First-principles data

[SevenNet-l3i5 (machine-learned potential)] PdNi in R3̄m, initial structure: R3̄m: volume = 14 Å³/atom
[DFT (PBEsol)] rock-salt ScSe in Fm-3m: density of states within about 0.2 eV of the Fermi level = 0.586 states/eV per atom, mean Fermi velocity = 6.737 10⁵ m/s, shear modulus (Hill average) = 44.11 GPa, Young's modulus (Hill average) = 114.2 GPa, elastic constant C11 = 226.9 GPa, elastic constant C12 = 25.29 GPa
[PET-MAD-S 1.6 (machine-learned potential)] AgAlW₂O₈ in C2/c (remark: without LO-TO splitting): highest zone-center phonon frequency = 879 cm-1
[DFT (PBEsol)] CuCrS₂ in R3m, +2% biaxial strain parallel to (0001): largest spin moment on one atom = 2.636 μB, energy relative to the unstrained cell = 5.601 meV/atom; vs experimental value: unstrained CuCrS2 (R3m): ordered moment = 2.37 μB (for Cr, by neutron diffraction)
[PET-MAD-S 1.6 (machine-learned potential)] InScAl₂O₆ in P2₁/c, -0.5% biaxial strain parallel to (001) (remark: without LO-TO splitting): highest zone-center phonon frequency = 810 cm-1
[DFT (PBEsol)] H2CdO2, sheet, -1% biaxial strain in its plane: energy relative to the unstrained cell = 1.274 meV/atom, mean in-plane stress, positive in tension = -0.707 N/m
[HSE06@PBE] InGa2AlO6 in R3: computed smallest direct gap = 4.142 eV
[PET-MAD-S 1.6 (machine-learned potential)] In₃Ga₂AlP₆ in P3m1: formation energy = -0.4 eV/atom
[r2SCAN meta-GGA] PtGe₂ in Pnnm, +2% biaxial strain parallel to (001): longest distance from Ge to its first shell of neighbours = 2.574 Å, strain normal to the (001) plane = -2.494 %
[SevenNet-l3i5 (machine-learned potential)] CoNiCu₂ in P4mm: shear modulus (Hill average) = 71.06 GPa, Young's modulus (Hill average) = 190.5 GPa, elastic constant C11 = 314.0 GPa, elastic constant C12 = 106.0 GPa, elastic constant C13 = 167.1 GPa, elastic constant C33 = 291.4 GPa
[r2SCAN+D4] In3Al2P5 in I-4m2, +1% biaxial strain in the (001) plane: mean electron effective mass = 0.25 m_e
[DFT (PBE)] CO₂ in Fm3̄m: density of states within about 0.2 eV of the Fermi level = 0.640 states/eV per atom, mean Fermi velocity = 4.052 10⁵ m/s
[optB88-vdW] Ga₂Te₅ in I4/m: mean electron effective mass = 0.16 m_e
[DFT (PBEsol)] GeSiN2O in Cc, +2% uniaxial strain along [010]: volume = 13 Å³/atom
[MACE-MPA-0 (machine-learned potential)] ordered Cs₀.₅K₀.₅Fe₂As₂ in Cmmm (remark: without LO-TO splitting): highest zone-center phonon frequency = 242 cm-1
[PBE0] sidorenkite (Na₃MnCPO₇): largest spin moment on one atom = 4.596 μB